Q: What does PBE give for rock-salt AgBr (space group Fm-3m) (at 3 GPa)?
A: The volume is 23.4 Å³ per atom.
When AgBr (Fm-3m) at ambient pressure is measured, the volume is 24.04 Å³/atom (diffraction).

Task: estimate the BLYP result for Ag2GaVTe4 (space group I-4) (+1% uniaxial strain along [001]).
Answer: volume 33.6 Å³ per atom

Q: What does optB86b-vdW give for VPb2 (space group P6_222) (remark: doubtful: it includes the strain energy of another functional's geometry)?
A: The formation energy is 0.55 eV per atom.

Q: What does PET-OMat-S (machine-learned potential) give for Co4B3 (space group C2/c) (uniaxial [010] strain of -1.5%)?
A: The energy relative to the unstrained cell is 1.529 meV/atom and the uniaxial stress, positive in tension is -3.956 GPa.

Q: What does PET-OMat-S (machine-learned potential) give for Sb5AlP6 (space group Pm)?
A: The formation energy is 0.04 eV per atom.

Task: estimate the SevenNet-l3i5 (machine-learned potential) result for Cr3NiPb4 (space group P-3m1).
Answer: elastic constant C44 38.50 GPa, Poisson's ratio (Hill average) 0.366, longitudinal speed of sound in a polycrystal 2.904 km/s, transverse speed of sound in a polycrystal 1.334 km/s and elastic Debye temperature 157.2 K

Task: estimate the LDA result for Co2SnSi (space group Imm2) (-3% biaxial strain in the (100) plane, other dimensions held).
Answer: density of states within about 0.4 eV of the Fermi level 0.595 states/eV per atom

Q: What does rSCAN give for rock-salt ZrC (space group Fm-3m)?
A: The density of states within about 0.2 eV of the Fermi level is 0.133 states/eV per atom.

Task: estimate the PBEsol result for Ga4NPAs2 (space group C2).
Answer: lattice constant a 7.538 Å, lattice constant b 10.46 Å, lattice constant c 5.331 Å, density 5.292 g/cm³ and mean distance to the nearest neighbour 2.152 Å

Task: estimate the PBEsol result for ordered Mg0.5Zn0.5O (space group Pmm2) (Pmm2 ordering).
Answer: energy relative to the Pm order 4.451 meV/atom

Task: estimate the r2SCAN result for TaNb5N6 (space group R32) (at 3 GPa).
Answer: volume 10.8 Å³ per atom

Task: estimate the SevenNet-0 (machine-learned potential) result for Pd2Co3 (space group I4/mmm).
Answer: formation energy 0.03 eV per atom

Task: estimate the r2SCAN result for SnPb2SeTe2 (space group P-3m1) (uniaxial [11-20] strain of +1.2%).
Answer: mean transverse strain -0.359 %

Q: What does LDA give for Mg2PbZn3Te6 (space group P3m1) (remark: doubtful: it includes the strain energy of another functional's geometry)?
A: The formation energy is -0.45 eV per atom.

Task: estimate the HSE06 result for rock-salt NaBr (space group Fm-3m).
Answer: calculated band gap 5.30 eV
As measured, it has a band gap of 7.5 eV (NaCl structure, approximate value).

Task: estimate the PBE+D3(BJ) result for SnPtS4 (space group P-3m1).
Answer: mean electron effective mass 0.41 electron masses

Task: estimate the vdW-DF result for ordered PbSe0.5Te0.5 (space group R-3m).
Answer: formation energy -0.57 eV per atom

Task: estimate the PBE result for Ir3Ni3Cd8 (space group C2/m) (+1.6% biaxial strain in the (010) plane).
Answer: lattice constant a 9.612 Å, lattice constant b 4.264 Å, lattice constant c 13.00 Å, density 10.86 g/cm³, mean distance to the nearest neighbour 2.678 Å and shortest distance from Ni to its first shell of neighbours 2.528 Å

Q: What does PBE+D3(BJ) give for AlBAs2 (space group P-6m2) (remark: doubtful)?
A: The lattice constant c is 6.819 Å.

Task: estimate the PBEsol result for Ba2CeMoO6 (space group P4/mmm).
Answer: formation energy -2.78 eV per atom

Q: What does r2SCAN give for PbCdSeTe (space group R3m) (+1.6% uniaxial strain along [0001], other dimensions held)?
A: The lowest optical phonon at the zone centre (negative if imaginary) is 34.98 cm⁻¹.

Q: What does PBEsol give for HfGeSi2O8 (space group Pm)?
A: The calculated band gap is 1.93 eV.

Q: What does WC give for ordered Sn0.5Ge0.1Si0.4 (space group Imm2) (remark: doubtful: it includes the strain energy of another functional's geometry)?
A: The formation energy is 0.11 eV per atom.

Task: estimate the PBE result for AlTaO4 (space group I4_1md) ((001) plane strained biaxially by +1.5%).
Answer: hole mass (harmonic mean over directions) 2.141 m_e, energy relative to the unstrained cell 5.111 meV/atom and mean in-plane stress, positive in tension 5.349 GPa

Task: estimate the PBEsol result for CaAl2ZrO6 (space group P4/mmm).
Answer: density 4.830 g/cm³, mean distance to the nearest neighbour 1.964 Å, lattice constant a 3.633 Å, lattice constant c 7.325 Å and mean distance from the Ca site to its 12 nearest neighbours 2.677 Å

Q: What does PBE give for Cu6In3Al2GaO12 (space group P-31m) (+2% biaxial strain in the (0001) plane)?
A: The volume is 12.7 Å³ per atom.

Q: What does PBE+D3(BJ) give for Cs3Cl2Br (space group P-6m2)?
A: The hole mass (harmonic mean over directions) is 4.044 m_e, the shear modulus (Hill average) is 5.14 GPa, the Young's modulus (Hill average) is 13.75 GPa, the elastic constant C11 is 17.06 GPa and the elastic constant C12 is 12.13 GPa.

Q: What does r2SCAN+rVV10 give for Sn2Sb2Te5 (space group R3m) ((0001) plane strained biaxially by +2%)?
A: The strain normal to the (0001) plane is -2.154 %.

Task: estimate the GFN1-xTB (tight binding) result for HfSi3C2Ge2 (space group Pm).
Answer: density of states within about 0.2 eV of the Fermi level 0.294 states/eV per atom

Q: What does LDA give for GaYP2 (space group P3m1)?
A: The formation energy is -0.56 eV per atom.

Q: What does r2SCAN give for Rh (space group Fm-3m)?
A: The volume is 13.8 Å³ per atom.
In experiments on it, the volume is 13.75 Å³/atom (diffraction).

Q: What does PBE give for Pb3Si4C5Ge2 (space group Cm) (at the lattice parameters of Sn3Si4C5Ge2)?
A: The density of states within about 0.4 eV of the Fermi level is 0.235 states/eV per atom.